Simulation summary

[r2SCAN] Zn2CaP2 [P-3m1, #164], +3% uniaxial strain along [11-20]: average volume per atom = 19.3 Å^3/atom [observed: unstrained Zn2CaP2 (P-3m1): volume 19.31 Å³/atom (diffraction)]
[BEEF-vdW] Ba2AgCu [R3m], -1% biaxial strain in the (11-20) plane: average volume per atom = 39.7 Å^3/atom
[PBEsol] InZn2Ti3 [Cmmm, #65]: average volume per atom = 16.0 Å^3/atom
[r2SCAN-L] Au3Cr [Pm-3m, #221]: average volume per atom = 17.5 Å^3/atom
[HSE06] TiZr3O8 [P-43m, #215]: average volume per atom = 10.8 Å^3/atom
[r2SCAN+rVV10+SOC] Ga4InP2As3 [R3m, #160], -1.2% biaxial strain in the (0001) plane: average volume per atom = 22.2 Å^3/atom
[PBEsol] Sn2Ni [Fm-3m, #225]: average volume per atom = 19.9 Å^3/atom
[PBEsol] Al2TaTi [Pmmm, #47]: average volume per atom = 16.0 Å^3/atom
[HSE06] B2 AlFe: average volume per atom = 11.4 Å^3/atom [observed: volume 12.32 Å³/atom (diffraction)]
[PET-OMat-S (machine-learned potential)] BiCa4Te2I [I4/mmm, #139]: average volume per atom = 33.9 Å^3/atom
[r2SCAN+D4] Rb4CsH5 [R-3m]: average volume per atom = 27.3 Å^3/atom
[PET-MAD-S 1.6 (machine-learned potential)] Nb2Zr2CN [P3m1, #156]: average volume per atom = 15.5 Å^3/atom
[WC] wurtzite SiGe [P63mc], at 4 GPa: average volume per atom = 20.5 Å^3/atom
[HSE06] BiSbV2O8 [P2]: average volume per atom = 17.3 Å^3/atom
[r2SCAN] Ga5P3Sb2 [R3m, #160], -0.8% uniaxial strain along [11-20]: average volume per atom = 23.4 Å^3/atom
[r2SCAN] Sn5GeSi3C3 [Cm, #8], -1% biaxial strain in the (010) plane: average volume per atom = 20.3 Å^3/atom
[optB88-vdW] GaTi2Hf [P4/mmm, #123]: average volume per atom = 17.5 Å^3/atom
[r2SCAN] CdK2GeO4 [I-4, #82]: average volume per atom = 16.6 Å^3/atom
[HSE06] TiNb2Mo3 [Cmmm]: average volume per atom = 16.1 Å^3/atom
[AM05] Ga3AuPd2Mg3 [P-62m, #189]: average volume per atom = 16.6 Å^3/atom
[r2SCAN+D3(BJ)+SOC] ScInSe3 [P21/m]: average volume per atom = 27.1 Å^3/atom
[PET-OMAD-S (machine-learned potential)] Mo6PtAl [Pm-3]: average volume per atom = 15.1 Å^3/atom
[HSE03+SOC] LaTaSbO [P4/nmm]: average volume per atom = 21.4 Å^3/atom
[r2SCAN] Ga2BP3 [Cmc2_1, #36]: average volume per atom = 16.9 Å^3/atom
[PBEsol] FeAu5 [Cmmm]: average volume per atom = 16.3 Å^3/atom
[LDA] WVC2 [Pmm2]: average volume per atom = 9.6 Å^3/atom
[HSE06] hcp Cd, -2.25% uniaxial strain along [11-20]: average volume per atom = 22.2 Å^3/atom [observed: unstrained Cd (P63/mmc): volume 21.59 Å³/atom (diffraction)]
[LDA] Pt2Ta [I4/mmm, #139]: average volume per atom = 15.6 Å^3/atom [observed: Pt2Ta (Cmcm): volume 15.90 Å³/atom (diffraction)]
[vdW-DF3-opt2] Co2LiP2 [I4/mmm, #139]: average volume per atom = 12.4 Å^3/atom
[HSE06] In4NP3 [Amm2]: average volume per atom = 22.9 Å^3/atom
[PBEsol] Cr2La2O3S2 [I4/mmm, #139] (remark: not the ground state): average volume per atom = 14.8 Å^3/atom
[r2SCAN] Cs2TaOF5 [I4mm]: average volume per atom = 21.7 Å^3/atom